Simulation summary

AlZn$_{4}$Sr (Cmmm) (compare: mixture) was studied in PBEsol, where its V$_{PBEsol}$ equals 18.13 A^3/atom and its E$_{f}$ (PBEsol) equals -0.228 eV atom⁻¹.
CaAu2Ge2 (I4/mmm) (compare: mixture) was studied in PBEsol, where its V$_{PBEsol}$ equals 20.10 A^3/atom and its E$_{f}$ (PBEsol) equals -0.480 eV atom⁻¹. In experiments on it, the volume is 20.08 Å³/atom (diffraction).